Crystal, Symmetry, Case, Theory, Result, measured
gray tin (Sn), -, -, DFT-PBE, atomic volume 36.8 Å3/atom, volume 34.19 Å³/atom (diffraction)
lithium barium gallium selenide (LiBa4Ga5Se12), P-42_1c, using the r2SCAN-rVV10 relaxed structure, DD-r²SCANH with spin-orbit coupling, calculated band gap Eg 3.35 eV, -